First-principles data

AlGa$_{2}$N$_{4}$Sc in Pm was studied in PBEsol, where its average volume per atom equals 11.8 A^3/atom. Within PBE, BiMg$_{2}$Rb$_{2}$Sb in P4mm (-2% strain applied along the [001] axis) is found to have a ⟨ε$_{⊥}$⟩ of 0.437 %. hcp zinc metal (+2% strain applied along the [0001] axis) was studied in PBEsol, where its mean density of states in a window of roughly ±0.2 eV centred on E$_{F}$ equals 0.188 states/eV per atom and its uniaxial stress σ (positive in tension) equals 2.890 GPa. SiGe3 in P-6m2 (+2% uniaxial strain along [1-100]) was studied in PBEsol, where its ⟨ε$_{⊥}$⟩ equals -0.400 %. Within r2SCAN+D4, MgZnO2 in P3m1 (-3% biaxial strain in the (10-10) plane, other dimensions held) is found to have a directional harmonic mean hole mass ⟨1/m$_{h}$*⟩⁻¹ of 1.286 mₑ. rutile hafnium dioxide (+3% isotropic strain within the (001) plane) was studied in PET-OMat-S (machine-learned potential), where its E$_{strain}$ equals 24.37 meV/atom and its avg. in-plane stress (+ = tension) equals 9.860 GPa. Within PBE, Co3PtSiGe in Pm (on the lattice of Co3NiSiGe) is found to have a mean density of states in a window of roughly ±0.4 eV centred on E$_{F}$ of 0.754 states/eV per atom, a degree of spin polarisation around E$_{F}$ of -19.83 % and a maximum spin magnetic moment on a single atom of 0.657 Bohr magnetons. Within PBEsol, Mg$_{3}$N$_{8}$W$_{2}$Zn$_{3}$ in Pm (-1.5% isotropic strain within the (001) plane) (remark: doubtful) is found to have a directional harmonic mean hole mass ⟨1/m$_{h}$*⟩⁻¹ of 1.401 mₑ. GaIn$_{2}$O$_{6}$Sc in R3 was studied in PBE (remark: without LO-TO splitting), where its highest Γ-point phonon frequency equals 609 cm-1. Within PBE+D3(BJ), Al$_{2}$NP in P$\bar{6}$m2 (remark: without LO-TO splitting) is found to have a highest Γ-point phonon frequency of 715 cm-1. B$_{2}$HfTi in Pmc2$_{1}$ (-3% isotropic strain within the (001) plane) was studied in PBE, where its mean density of states in a window of roughly ±0.2 eV centred on E$_{F}$ equals 0.483 states/eV per atom, its E$_{strain}$ equals 31.76 meV/atom and its avg. in-plane stress (+ = tension) equals -15.10 GPa. Within rigid-ion Morse (force field), cubic BZO (+1.6% isotropic strain within the (110) plane) is found to have an E$_{strain}$ of 7.722 meV/atom and an avg. in-plane stress (+ = tension) of 5.094 GPa. AlBNP in P$\bar{6}$m2 was studied in PET-MAD-S 1.6+D3(BJ) (machine-learned potential), where its formation enthalpy equals -0.58 eV per atom. cubic CaRuO3 in Pm-3m (on the lattice of SrRuO3) was studied in HSE06, where its maximum spin magnetic moment on a single atom equals 1.126 Bohr magnetons. Within PBEsol, galena (lead sulphide) in Fm$\bar{3}$m (pressurized to 1 GPa) is found to have an average volume per atom of 25.2 A^3/atom. Measurements on PbS (Fm-3m) at ambient pressure find a volume of 25.98 Å³/atom (200 K, diffraction). Within PBE, a 2D slab of AlAs$_{2}$B (in the AlBP$_{2}$ lattice) is found to have a theoretical min. direct gap of 1.532 eV.